Calculated properties

Compound & Space group & System & Method & Remark & Result & measured \\
\hline
In2Cu & Fm-3m, cubic & point defect Cu(In)^0, 24-atom host supercell, Cu-rich regime & SevenNet-0 (machine-learned potential) & - & formation energy 0.7 eV & - \\
GaAl5Sb2As4 & Pmm2, orthorhombic & - & PET-MAD-S 1.6 (machine-learned potential) & - & volume 25 Å³ per atom & - \\
TiW3Ge8 & Pm, monoclinic & - & r2SCAN meta-GGA & - & calculated band gap 0.0 eV & - \\
ordered W0.6Mo0.4 (100) surface & C2/m, monoclinic & 19.5 Å slab & DFT-LDA & doubtful: it includes the strain energy of another functional's geometry & surface energy 3.8 J/m² & - \\
Al2NP & P3m1 & neutral Al-on-P antisite, 36-atom cell & PBEsol+D3(BJ) & - & calculated gap between filled and empty levels 0.000 eV & - \\
bcc Nb (111) surface & - & 5.7 Å slab & DFT (PBE) & doubtful: it includes the strain energy of another functional's geometry & surface energy 2.4 J/m² & Nb (Im-3m): mean surface energy = 2.1 J/m² (high temperature, printed temperature unit doubtful) \\
Zr2O2STe (100) surface & P21, monoclinic & 11.6 Å slab & DFT-LDA & - & mean distance to the nearest neighbour 2.240 Å; distance between the film's outermost nuclei 10.85 Å; shortest distance between two atoms 1.904 Å & - \\
2H-WSSe & - & - & rev-vdW-DF2 & - & mean electron effective mass 0.50 electron masses & - \\
2H-Ge & - & - & DFT (PBEsol) & - & lattice constant a 4.007 Å; lattice constant c 6.606 Å; density 5.252 g/cm³; mean distance to the nearest neighbour 2.458 Å; shortest distance between two atoms other than H 2.458 Å & Ge (P63/mmc): a = 3.986, c = 6.577 Å (nanostructure, synchrotron X-ray diffraction); Ge (fcc, Fd-3m): density = 5.32 g/cm³ (293 K) \\
Cd2SeTe & P3m1 & (11-20) surface, 11.0 Å film & HSEsol & - & ionization potential 6.0 eV & - \\
MgZn2O3 & Cm, monoclinic & - & r2SCAN meta-GGA & - & calculated widest gap near the Fermi level 1.977 eV; calculated gap between filled and empty levels 1.977 eV & MgZn2O3 (alloy, P63mc): band gap = 3.99 eV (film, optical transmission) \\
In4AlAs5 & Cm & neutral As vacancy (site 1 of 5), 30-atom cell & DFT (PBE) & - & calculated widest gap near the Fermi level 0.490 eV; calculated gap between filled and empty levels 0.000 eV & - \\
CrNi3 & I4/mmm, tetragonal & - & PET-OMat-S (machine-learned potential) & not the ground state & volume 11 Å³ per atom & - \\
Sc2AlN3 & P2/m, monoclinic & point defect Al(Sc)^0 (site 2 of 3), relative to the pure elements, supercell of 24 atoms & PET-OMat-S (machine-learned potential) & - & formation energy 1.5 eV & - \\
PdFe (11-20) surface & R-3m, rhombohedral & 9.5 Å slab & DFT (PBE) & - & calculated band gap 0.0 eV & - \\
WS2 & P63/mmc, hexagonal & isolated sheet, 2L & r²SCAN+rVV10 & - & calculated smallest direct gap 1.954 eV & bulk WS2 (P63/mmc): smallest direct gap = 2.0 eV (300 K, A exciton transition energy, exciton binding not added) \\
ordered NbAs0.5P0.5 (010) surface & Imm2, orthorhombic & 3.4 Å slab & DFT (PBEsol) & - & ionization potential 4.9 eV & - \\
YScGaN3 & P3m1, trigonal & point defect S(N) (next to 3 Ga and 3 Y), (0001)-oriented, in-plane biaxial strain of -3%, 1 of 12 sites doped & MACE-MPA-0 (machine-learned potential) & - & substitution energy 1.6 eV & - \\
ordered Cd0.25Zn0.75S & P3m1, trigonal & - & DFT (PBE) & - & lattice constant a 3.920 Å; lattice constant c 12.96 Å & - \\
HfO2 & Pbca & (001) surface, 15.1 Å film & DFT (PBEsol) & - & electron affinity 3.9 eV & HfO2 (phase not stated): electron affinity = 2.5 eV \\
PdPtS2 & Pmm2, orthorhombic & point defect Bi(Pt) (site 2 of 2), 1 out of 8 & DFT (PBEsol) & - & lattice constant a 3.521 Å; lattice constant b 6.138 Å; lattice constant c 7.010 Å; mean distance from the doped site to its 4 nearest neighbours 2.666 Å; change in volume per atom 3.248 % & - \\
Si4GeC3 & P-43m & - & DFT (PBE) & doubtful & density of states within about 0.4 eV of the Fermi level 0.111 states/eV per atom & - \\
SnSb2Se2Te2 & R3m, rhombohedral & isolated sheet, 1 ML & PBE+D3(BJ) & doubtful & electron affinity 4.6 eV & - \\
Li2ClI & R-3m & - & HSE06 hybrid DFT & - & calculated smallest direct gap 4.413 eV & - \\